Simulation summary

tetragonal PuTe2 (P4/nmm) / LDA / E_f -0.96 eV/atom
monoclinic SnI2O6F2 (P2_1), 2D sheet, thickness of 2 layers / r2SCAN+D3(BJ) / calculated Eg 3.85 eV; vs measured: bulk SnI2O6F2 (P21): band gap 4.08 eV
CdClI (P21/m), sheet, 2 layers / HSE06+D3 / nearest-neighbor distance averaged over all atoms 2.744 angstrom / vertical height h between the lowest and highest atoms 10.50 angstrom / avg. interlayer spacing 6.909 angstrom
orthorhombic YPd6Zn5(010) surface (Cmmm), 18.5-Å-thick slab / r²SCAN / work function Φ 4.33 eV
tetragonal NbVCu2Ge4 (P4mm), neutral copper vacancy defect, vs. pure elements, 32 atoms/cell / TM (remark: doubtful: it includes the strain energy of another functional's geometry) / formation enthalpy 0.97 eV
cubic Si3N4 / HSE06 (remark: doubtful) / hole eff. mass (directional harmonic avg.) 0.721 m_0
orthorhombic ordered Hg0.2Zn0.8S0.6Se0.4(100) surface (Imm2), 7.9-Å-thick slab / GGA-PBEsol / VBM depth below vacuum 5.65 eV
Pd6NiIn5 (Immm), (001) surface, 19.4 Å film / PET-OMat-S (machine-learned potential) / E_surf 0.70 J/m²
MoNi2, thin (001)-oriented layer, thickness: approx. 11 Å / SG4 / density of states within about 0.2 eV of the Fermi energy 1.046 states/eV per atom
trigonal Ti3Pt2NiSi3(11-20) surface (P3m1), 4.1-Å-thick slab / HSE06 / VBM depth below vacuum 4.12 eV
high-pressure UO3, hydrogen replacing oxygen (site 1 of 3), 1 of 24 replaced / GGA-PBEsol / net magnetic moment of the simulation cell (spin only) 1 μB / largest local spin magnetic moment μ_spin 0.293 μB
BaPtZn4 (Pmma), neutral Ba vacancy, 24-atom cell, from the pure elements / LDA (remark: doubtful: it includes the strain energy of another functional's geometry) / formation enthalpy 4.07 eV